First-principles data

Calculations on the (112̄0) facet of trigonal NiCo₄Fe (P3m1, #156) (thickness t = 3.7 Å) with PBEsol yield a work function of 4.48 eV.

Calculations on tetragonal PtRh₂Ru (I4̄m2, #119) with HSE06 (remark: doubtful: it includes the strain energy of another functional's geometry) yield a formation energy per atom of 0.02 eV per atom.

With PBEsol, we obtain for a Ga dopant on a Sn site (GaSn) (site 2 of 2) in rhombohedral MgGeSn₂O₆ (R3, #146) (1 of 8 replaced) (remark: doubtful: the cell isn't fully relaxed) a ΔE_sub of -0.33 eV.

With PBEsol, we obtain for monoclinic GaScO₃ (C2/c, #15) a B_0 of 161 GPa.

Measurements on Cu2ZnSnS4 (I-4) find a formation enthalpy of -467.6 kJ/mol, or -0.6058 eV/atom. With LDA, we obtain for orthorhombic CZTS (Cu₂ZnSnS₄) (Pmc2₁, #26) (remark: doubtful: it includes the strain energy of another functional's geometry) a formation energy per atom of -0.52 eV per atom.

With mBEEF, we obtain for the (101̄0) facet of rhombohedral NiAgK₂Br₆ (R3̄, #148) (thickness t = 6.3 Å) a magnetic moment of 0.19 μ_B/atom.

Calculations on the (010) facet of monoclinic Ga₂AgSc₂ (C2/m, #12) (thickness t = 4.2 Å) with HSE06 (remark: doubtful: it includes the strain energy of another functional's geometry) yield an E_surf of 1.40 J/m^2.

Calculations on a (001)-cut slab of CoBa₂N₂ (approximately 13 Å thick, indexed in the unit cell of the ordered structure) with PBEsol yield a work function of 1.45 eV.

Calculations on a (001)-cut slab of silver ferrite (AgFeO₂) (~10 Å thick, indexed on the ordered crystal's axes, outermost Ag replaced by Cu) with PBEsol yield a work function of 4.65 eV.

Calculations on a neutral Ar interstitial (Arᵢ) in trigonal Ag₂Au₇ (P3̄1m, #162) (27 atoms per supercell) with PBEsol (remark: doubtful) yield a N(E) within ~0.4 eV of E_F of 0.302 states/eV per atom.

Calculations on AlB5N6 (C2) with SOGGA yield a calculated largest spacing between adjacent energy levels near the Fermi level of 3.442 eV and a calculated HOMO-LUMO energy gap ΔE_HL of 3.442 eV.

Calculations on a (010)-cut slab of ZnBaP (approximately 12 Å thick, indexed in the unit cell of the ordered structure) with r2SCAN yield an ionization energy of 2.93 eV.

With HSE06, we obtain for neutral antisite Au on the Br sublattice (AuBr) (site 2 of 2) in orthorhombic AuCs₄Br₃ (Cmmm, #65) (32 atoms per supercell) an average outward movement of the atoms coordinating the defect site of 0.030 angstrom and a largest displacement of a host atom of 0.031 angstrom.

Calculations on a neutral Hf self-interstitial (Hfᵢ) in orthorhombic Ti₃HfN (Pmn2₁, #31) (30 atoms per supercell) with HSE06 yield a N(E) within ~0.4 eV of E_F of 0.452 states/eV per atom.

Calculations on a Si dopant on an As site (SiAs) (site 1 of 3) in monoclinic SbAs₃Te₆ (P2₁/m, #11) (1 of 12 replaced) with r2SCAN+rVV10 (remark: doubtful: it includes the strain energy of another functional's geometry) yield a ΔE_sub of 0.28 eV.

With HSE06, we obtain for the neutral Ir vacancy (Vac_Ir) in hexagonal IrV₂C (P6₃/mmc, #194) (32 atoms per supercell) a N(E) within ~0.4 eV of E_F of 0.442 states/eV per atom.